First-principles data

* Ni2Co3Pd (P-6m2), -0.5% biaxial strain in the (11-20) plane: r2SCAN meta-GGA lowest optical phonon at the zone centre (negative if imaginary) 65.05 cm⁻¹
* CaAl$_2$As$_2$ (R$\bar{3}$m): DFT-LDA shear modulus (Hill average) 42.07 GPa, Young's modulus (Hill average) 104.1 GPa, elastic constant C11 133.5 GPa, elastic constant C12 32.01 GPa, elastic constant C13 37.34 GPa, elastic constant C33 113.6 GPa
* LaGaTeSe (Pmc21): HSE06 hybrid DFT mean distance from Te to its nearest neighbour 2.894 Å
* Ti$_4$AuAg (Cmmm): OFR2 formation energy -0.22 eV per atom
* PbSi4C2Ge3 (Imm2): LAK (remark: doubtful: it includes the strain energy of another functional's geometry) formation energy 0.35 eV per atom
* TiPdPtAu (I$\bar{4}$m2): r2SCAN meta-GGA density 14.64 g/cm³, mean distance to the nearest neighbour 2.792 Å, lattice constant a 3.976 Å, lattice constant c 7.839 Å, mean distance from the Pt site to its 12 nearest neighbours 2.798 Å
* MoRu (Pmma): DFT-LDA (remark: doubtful) mean Fermi velocity 3.701 10⁵ m/s
* MoIr$_2$Cu (I4/mmm): r²SCAN-L density of states within about 0.2 eV of the Fermi level 0.537 states/eV per atom, mean Fermi velocity 5.068 10⁵ m/s
* rock-salt InAs (Fm$\bar{3}$m): r2SCAN meta-GGA volume 22.9 Å³ per atom [experiment: InAs (F-43m): volume = 27.79 Å³/atom (diffraction)]
* Ca$_2$AlSi (Amm2): GGA-PBEsol density of states within about 0.2 eV of the Fermi level 0.372 states/eV per atom, mean Fermi velocity 3.879 10⁵ m/s, shear modulus (Hill average) 33.63 GPa, Young's modulus (Hill average) 81.35 GPa, Drude plasma energy (mean over directions) 2.565 eV, resistivity times mean free path, ρλ (mean over directions) 32.54 10⁻¹⁶ Ω m²
* Cs2AgTlCl4F2 (I4/mmm): r2SCAN meta-GGA mean electron effective mass 0.35 electron masses
* KRbLaYTe$_4$ (P2/m), +1.6% equibiaxial strain in (001): GGA-PBEsol lowest optical phonon at the zone centre (negative if imaginary) 45.07 cm⁻¹
* Fr$_2$Tl$_3$InCl$_6$ (Amm2): optB88-vdW hole mass (harmonic mean over directions) 0.730 m_e
* V$_3$ZnC$_2$ (P6$_3$/mmc): r²SCAN+rVV10 formation energy -0.54 eV per atom
* In$_2$AlNSb$_2$ (I$\bar{4}$m2): GGA-PBEsol formation energy 0.16 eV per atom
* zinc-blende CdSe, ε_[110] = +3%, uniaxial: bond-order (force field) (remark: without LO-TO splitting) highest zone-center phonon frequency 225 cm⁻¹ [experiment: unstrained CdSe (zincblende, F-43m): zone-centre TO phonon = 169 cm⁻¹ (300 K)]
* WAlS3O (P-1): PET-OMAD-S (machine-learned potential) (remark: doubtful: the cell and its end members may not have kept one structure) energy of mixing from WAlO4 and WAlS4 in the P21/c structure 159.8 meV/atom
* Re$_4$S$_4$Te$_3$Se (R3m), -0.5% equibiaxial strain in (0001): rMS-RPBEl volume 20.9 Å³ per atom
* Y$_3$AuAl$_3$Ge$_2$ (P$\bar{6}$2m): r2SCAN meta-GGA density 6.279 g/cm³, mean distance to the nearest neighbour 2.783 Å, lattice constant a 7.036 Å, lattice constant c 4.255 Å, mean distance from the Au site to its 9 nearest neighbours 2.770 Å
* Fe3PdO (Pm-3m), on the lattice of Fe3PdN: rVV10 net magnetic moment 1.59 μB per atom
* Ca$_2$HfZrP$_4$ (P2/m): r2SCAN meta-GGA density 4.657 g/cm³, mean distance to the nearest neighbour 2.712 Å, lattice constant a 6.663 Å, lattice constant b 3.845 Å, lattice constant c 6.959 Å, β of the conventional cell 108.6 °
* WRuCoPt (Pmmm): MS-B86bl density of states within about 0.2 eV of the Fermi level 0.519 states/eV per atom, mean Fermi velocity 4.106 10⁵ m/s, spin polarisation near the Fermi level 12.93 %, largest spin moment on one atom 1.203 μB
* PdIn$_2$ (R$\bar{3}$m), in the AgIn$_2$ lattice: r2SCAN meta-GGA lowest optical phonon at the zone centre (negative if imaginary) 45.11 cm⁻¹
* CoPt2Pd (P4/mmm): PET-OMat-S (machine-learned potential) bulk modulus 191 GPa
* rhombohedral Bi (R$\bar{3}$m), under uniaxial strain of +3% in the [1$\bar{1}$00] direction, other dimensions fixed: DFT-LDA density of states within about 0.2 eV of the Fermi level 0.097 states/eV per atom, energy relative to the unstrained cell 7.409 meV/atom, uniaxial stress, positive in tension 2.298 GPa
* Mo$_2$IrRh (Cmmm): r2SCAN meta-GGA formation energy -0.25 eV per atom
* Hf$_6$PtAl$_2$ (P$\bar{6}$2m), -3% equibiaxial strain in (11$\bar{2}$0): SevenNet-0 (machine-learned potential) energy relative to the unstrained cell 9.427 meV/atom, mean in-plane stress, positive in tension -2.598 GPa
* α-B (R$\bar{3}$m), ε_[11$\bar{2}$0] = +0.75%, uniaxial: r2SCAN meta-GGA lattice constant a 4.902 Å, lattice constant c 12.51 Å, density 2.470 g/cm³, mean distance to the nearest neighbour 1.721 Å, shortest distance from B to its first shell of neighbours 1.668 Å, longest distance from B to its first shell of neighbours 2.044 Å [experiment: unstrained B (R-3m): a = 4.916, c = 12.575 Å (powder X-ray diffraction); unstrained B (α-rhombohedral, R-3m): density = 2.45 g/cm³]
* Rb3YCl6 (R-3): PET-MAD-S 1.6 (machine-learned potential) lowest optical phonon at the zone centre (negative if imaginary) 48.76 cm⁻¹
* InAl2NAs2 (I-4m2): r2SCAN meta-GGA lowest optical phonon at the zone centre (negative if imaginary) 63.57 cm⁻¹
* alpha-V2O5 (Pmmn), +2.25% shear strain between [010] and [100]: GGA-PBEsol lowest optical phonon at the zone centre (negative if imaginary) 63.61 cm⁻¹, mean electronic relative permittivity 5.457, long-wavelength refractive index (mean over directions) 2.336 [experiment: unstrained V2O5 (Pmmn): electronic permittivity = 4, refractive index = 2.42]
* Ca$_2$Au$_3$Ga (Pmm2): PET-OMAD-S (machine-learned potential) shear modulus (Hill average) 23.43 GPa, Young's modulus (Hill average) 62.39 GPa, Poisson's ratio (Hill average) 0.331, longitudinal speed of sound in a polycrystal 3.122 km/s, transverse speed of sound in a polycrystal 1.568 km/s, elastic Debye temperature 188.2 K